Simulation summary

1. PtBi2 (space group I4/mmm): r2SCAN+rVV10 ΔE_f -0.08 eV atom⁻¹
2. Ga3AlTa2Sb2O16 (space group P2): r²SCAN ΔE_f -2.35 eV atom⁻¹
3. YHfAu6 (space group P21/m): r²SCAN ΔE_f -0.62 eV atom⁻¹
4. BaSrHfNbO6 (space group F-43m): r²SCAN ΔE_f -3.33 eV atom⁻¹
5. TiV2C2 (space group Fddd): r²SCAN ΔE_f -0.69 eV atom⁻¹
6. LiScHf4Zr15O39 (space group P1): r²SCAN ΔE_f -3.65 eV atom⁻¹
7. PaFe4B (space group P6/mmm): r²SCAN ΔE_f -0.12 eV atom⁻¹
8. SrZr2ON2 (space group P-3m1): r²SCAN ΔE_f -1.94 eV atom⁻¹
9. Sc7SnN7 (space group P4/mmm): GGA-PBEsol ΔE_f -1.86 eV atom⁻¹
10. HfPd (space group Cmcm): r²SCAN ΔE_f -0.68 eV atom⁻¹; vs expt.: formation enthalpy -134.8 kJ/mol (high-temperature mixing calorimetry at 1400 K)
11. Mg8Cd7Zn16PoTe32 (space group P-42m): HSEsol ΔE_f -0.60 eV atom⁻¹
12. ThNTe (space group P4/nmm): r²SCAN ΔE_f -1.54 eV atom⁻¹